Computed values

LaScAl₂O₆ (P4/mmm, #123)
functional: r2SCAN+D3(BJ)-ATM
hole mass (harmonic mean over directions): 0.855 m_e

WMoS2Se2 (P-6m2), -1% uniaxial strain along [1-100]
functional: DFT-LDA
hole mass (harmonic mean over directions): 0.732 m_e
energy relative to the unstrained cell: 1.248 meV/atom
uniaxial stress, positive in tension: -2.253 GPa

TiGe₂O₆ (C2, #5)
functional: SevenNet-l3i5 (machine-learned potential)
volume: 16.4 Å³/atom

Li₂Fe₃TeO₈ (P6₃mc, #186), +2.25% biaxial strain in the (0001) plane
functional: GGA-PBE
net magnetic moment: 0.98 μB/atom

ordered HfSe₁.₅S₀.₅, 2D slab
functional: PBE0@PBE
calculated band gap: 1.98 eV

ordered Ge₀.₅Si₂.₅N₄ (Pm, #6)
functional: PET-OMat-S+D3(BJ) (machine-learned potential)
formation energy: -1.09 eV/atom

Sb₂Ge₃O₉, 2D slab, +1.5% uniaxial strain in its plane, at right angles to a shortest lattice vector, other dimensions held
functional: DFT-LDA
energy relative to the unstrained cell: 0.450 meV/atom
uniaxial stress, positive in tension: 0.297 N/m

WMoCuAl₅ (P4/mmm, #123)
functional: PW91
volume: 14.8 Å³/atom

orthorhombic YCrO₃
functional: GGA-PBE
remark: not the ground state
net magnetic moment: 0.60 μB/atom

ordered Ga₀.₈Al₀.₂As (Imm2, #44)
functional: GGA-PBEsol
volume: 23.0 Å³/atom

AgCu₄NiSn₂ (Amm2, #38), +1% biaxial strain in the (100) plane, other dimensions held
functional: MACE-MPA-0 (machine-learned potential)
energy relative to the unstrained cell: 1.931 meV/atom
mean in-plane stress, positive in tension: 1.980 GPa

TaAl₅ (R3̄c, #167)
functional: r²SCAN
density of states within about 0.4 eV of the Fermi level: 0.250 states/eV per atom

MgReS₄ (P2/m, #10)
functional: GGA-PBEsol
calculated band gap: 0.00 eV

ordered Ta₀.₇₅Nb₀.₂₅Ru (Pmmm, #47), at 3 GPa
functional: GGA-PBE
calculated band gap: 0.00 eV

ordered Sc₀.₅In₀.₅N (P4/mmm, #123)
functional: r²SCAN
formation energy: -1.03 eV/atom

ordered Sn₀.₅Si₀.₅O₂ (Cmmm, #65)
functional: PBE+D3
lowest optical phonon at the zone centre (negative if imaginary): 136.1 cm⁻¹

BiSbSe2Te, sheet, +1% biaxial strain in its plane
functional: GGA-PBEsol
energy relative to the unstrained cell: 1.263 meV/atom
mean in-plane stress, positive in tension: 0.786 N/m

Al2NP (P3m1)
functional: PET-MAD-S 1.6+D3(BJ) (machine-learned potential)
shear modulus (Hill average): 63.19 GPa
Young's modulus (Hill average): 162.7 GPa
elastic constant C11: 202.4 GPa
elastic constant C12: 69.26 GPa
elastic constant C13: 91.00 GPa
elastic constant C33: 254.2 GPa

BaMoSb₂ (I4/mmm, #139)
functional: MACE-MPA-0 (machine-learned potential)
lowest optical phonon at the zone centre (negative if imaginary): -125.7 cm⁻¹

WRh (P-6m2)
functional: SevenNet-0 (machine-learned potential)
elastic constant C44: 51.39 GPa
Poisson's ratio (Hill average): 0.421
longitudinal speed of sound in a polycrystal: 4.860 km/s
transverse speed of sound in a polycrystal: 1.797 km/s
elastic Debye temperature: 244.7 K

ordered Ga₀.₇₅Al₀.₂₅As (Pm, #6), +1.5% shear strain between [001] and [100]
functional: GGA-PBE
mean electron effective mass: 0.04 m_e

GaAl₂N₃ (P3m1, #156), -3% biaxial strain in the (0001) plane, other dimensions held
functional: PBE0@PBE
calculated band gap: 5.03 eV
lab value: GaAl2N3 (alloy, P63mc): band gap 4.87 eV (film, optical transmittance and reflectance)

Al₃PAs₂ (P3m1, #156)
functional: r2SCANh
calculated smallest direct gap: 3.254 eV

ordered Ga₀.₅Al₀.₅P (P4̄m2, #115)
functional: PET-MAD-S 1.6 (machine-learned potential)
lowest optical phonon at the zone centre (negative if imaginary): 125.4 cm⁻¹